Simulation summary

rutile-type zirconium(IV) oxide by PBEsol (remark: without LO-TO splitting) => highest zone-center phonon frequency 756 cm⁻¹ [experiment: ZrO2 (monoclinic, P21/c): highest zone-centre phonon = 757 cm⁻¹ (highest Raman-active mode, Raman spectroscopy)]
ordered PdGe$_{0.25}$Si$_{0.75}$ [Pm] by PET-OMat-S (machine-learned potential) (remark: without LO-TO splitting) => highest zone-center phonon frequency 351 cm⁻¹
CuAgAl [Pmmm] by PET-OMat-S (machine-learned potential) (remark: without LO-TO splitting) => highest zone-center phonon frequency 311 cm⁻¹
hexagonal diamond Si [P63/mmc], +0.5% uniaxial strain along [1-100] by LDA (remark: without LO-TO splitting) => highest zone-center phonon frequency 514 cm⁻¹ [experiment: unstrained Si (4-layer polytype, P63/mmc): highest zone-centre phonon = 516 cm⁻¹ (powder, Raman at room temperature)]
ordered GaTe$_{0.5}$Se$_{0.5}$ [P$\bar{6}$m2], biaxially strained by +2.4% in the (0001) plane by LDA (remark: without LO-TO splitting) => highest zone-center phonon frequency 294 cm⁻¹
ZrOS [F-43m] by PBE (remark: without LO-TO splitting) => highest zone-center phonon frequency 361 cm⁻¹
AgInAsCl [P3m1], biaxially strained by -2% in the (0001) plane by LDA (remark: without LO-TO splitting) => highest zone-center phonon frequency 248 cm⁻¹
BiSbTe$_{3}$ [Cc] by SevenNet-l3i5 (machine-learned potential) (remark: without LO-TO splitting) => highest zone-center phonon frequency 140 cm⁻¹ [experiment: BiSbTe3 (alloy, R-3m): highest zone-centre phonon = 155.5 cm⁻¹ (Raman)]
rock-salt caesium fluoride [Fm$\bar{3}$m] by PBE+SOC (remark: without LO-TO splitting) => highest zone-center phonon frequency 119 cm⁻¹ [experiment: CsF (Fm-3m): highest zone-centre phonon = 127 cm⁻¹ (film, far-infrared transmission)]
ScGaAl$_{2}$O$_{6}$ [P$\bar{3}$m1] by r2SCAN (remark: without LO-TO splitting) => highest zone-center phonon frequency 771 cm⁻¹
GaBAsSb [R3m] by PET-MAD-S 1.6 (machine-learned potential) (remark: doubtful: it relaxed to a cell whose proportions differ from the given one's by over 8%; without LO-TO splitting) => highest zone-center phonon frequency 656 cm⁻¹
Sn$_{4}$Ge$_{3}$Pb$_{3}$ [Imm2] by MACE-MPA-0 (machine-learned potential) (remark: without LO-TO splitting) => highest zone-center phonon frequency 180 cm⁻¹
NbWSSe$_{3}$ [P3m1] by GFN1-xTB (tight binding) (remark: doubtful: it relaxed to a cell whose proportions differ from the given one's by over 8%; without LO-TO splitting) => highest zone-center phonon frequency 403 cm⁻¹
CuAu-I Ga$_{0.5}$Al$_{0.5}$As by PET-OMat-S (machine-learned potential) (remark: without LO-TO splitting) => highest zone-center phonon frequency 359 cm⁻¹
VZn$_{2}$Al [P4/mmm], biaxially strained by -2% in the (100) plane by PBE (remark: without LO-TO splitting) => highest zone-center phonon frequency 342 cm⁻¹
ordered In$_{0.5}$Al$_{0.5}$N [P3m1], under uniaxial strain of +1% in the [0001] direction by PBE (remark: without LO-TO splitting) => highest zone-center phonon frequency 680 cm⁻¹
CsRbMnH$_{6}$ [F$\bar{4}$3m], in the unit cell of CsKMnH$_{6}$ by PBEsol (remark: without LO-TO splitting) => highest zone-center phonon frequency 1703 cm⁻¹
ordered Sn$_{0.25}$Si$_{0.25}$Ge$_{0.5}$ [P3m1], +2.4% uniaxial deformation along [11$\bar{2}$0], cell otherwise fixed by GFN1-xTB (tight binding) (remark: without LO-TO splitting) => highest zone-center phonon frequency 368 cm⁻¹
SrCaZr$_{2}$O$_{6}$ [P4/mmm] by MACE-MPA-0 (machine-learned potential) (remark: without LO-TO splitting) => highest zone-center phonon frequency 798 cm⁻¹
Sr$_{2}$HfTiO$_{6}$ [I4/m] by SevenNet-l3i5 (machine-learned potential) (remark: without LO-TO splitting) => highest zone-center phonon frequency 797 cm⁻¹
rock-salt vanadium(IV) carbide, ε$_{biax}$ = +2% in the (001) plane, all other strains zero by r2SCAN (remark: without LO-TO splitting) => highest zone-center phonon frequency 529 cm⁻¹
LaAl$_{2}$Ge$_{2}$ [P$\bar{3}$m1], biaxially strained by -0.75% in the (0001) plane by PET-MAD-S 1.6 (machine-learned potential) (remark: without LO-TO splitting) => highest zone-center phonon frequency 306 cm⁻¹
Ga6PAs5 [P3m1] by SevenNet-l3i5 (machine-learned potential) (remark: without LO-TO splitting) => highest zone-center phonon frequency 332 cm⁻¹
InC [P63mc] by SevenNet-0 (machine-learned potential) (remark: without LO-TO splitting) => highest zone-center phonon frequency 459 cm⁻¹
1T-platinum disulphide by rev-vdW-DF2 (remark: without LO-TO splitting) => highest zone-center phonon frequency 326 cm⁻¹ [experiment: PtS2 (P-3m1): highest zone-centre phonon = 343 cm⁻¹ (film, Raman)]
CuPt-type In$_{0.5}$Ga$_{0.5}$P, biaxially strained by -3.6% in the (10$\bar{1}$0) plane by PBE (remark: without LO-TO splitting) => highest zone-center phonon frequency 367 cm⁻¹ [experiment: unstrained In0.5Ga0.5P (alloy, F-43m): highest zone-centre phonon = 372 cm⁻¹ (infrared transmission)]
Zr2O3Te [Pmm2] by SevenNet-0+D3(BJ) (machine-learned potential) (remark: without LO-TO splitting) => highest zone-center phonon frequency 722 cm⁻¹
La2Cl3Br3 [P-6] by PBEsol (remark: without LO-TO splitting) => highest zone-center phonon frequency 231 cm⁻¹
NbP [P-6m2], -2.25% biaxial strain in the (10-10) plane, other dimensions held by optB88-vdW (remark: without LO-TO splitting) => highest zone-center phonon frequency 388 cm⁻¹ [experiment: unstrained NbP (I41md): highest zone-centre phonon = 391 cm⁻¹ (single crystal, Raman at room temperature)]
PbSb2O6-type SrSb2O6 [P-31m] by PBEsol (remark: without LO-TO splitting) => highest zone-center phonon frequency 648 cm⁻¹
WS2, sheet by PBE (remark: without LO-TO splitting) => highest zone-center phonon frequency 427 cm⁻¹
InPS4 [I-4], -0.75% biaxial strain in the (100) plane by PBEsol (remark: without LO-TO splitting) => highest zone-center phonon frequency 545 cm⁻¹